Calculated properties

Within LAK, the (001) surface of perovskite MgGeO3 [Pnma] (9.9 Å film) is found to have an ionization energy of 7.16 eV.

A 2D sheet of tetragonal SnO (3L) was studied in DFT (LDA), where its theoretical band gap equals 0.54 eV. When SnO (P4/nmm) is measured, the optical gap is 4.2 eV (nanostructure, 1 layer, electron energy-loss onset).

Within DFT-PBEsol, the (10-10) surface of YPtGa [P-62m] (12.6 Å film) is found to have a work function of 3.40 eV.

Within DFT-r2SCAN, the (110) facet of RuNiAl2 [No. 123] (4.2 Å thick film) is found to have a work function of 4.84 eV.

Within DFT-PBE, a neutral vacancy on the Ag sublattice (VAg) (site 2 of 2) in Ag3Cu3Sn2 [No. 25] (-0.75% biaxial strain in the (100) plane of the ordered structure, 32-atom supercell) is found to have a density of states within about 0.4 eV of the Fermi level of 0.258 states/eV per atom.

A neutral Cu interstitial defect (Cu_{i}) in c-Si (pure-element reservoirs, 32-atom supercell) was studied in SCAN (remark: doubtful: it includes the strain energy of another functional's geometry), where its formation energy equals 1.75 eV.

A neutral vacancy on the Al sublattice (VAl) (next to 4 As) in ordered AlP0.2As0.6Sb0.2 [No. 160] (40 atoms per supercell) was studied in DFT (LDA), where its mean outward shift of the defect site's first shell of neighbours equals -0.223 Å and its largest shift of a host atom equals 0.250 Å.

Within AM05, a sheet of WTe2 is found to have a work function of 4.40 eV.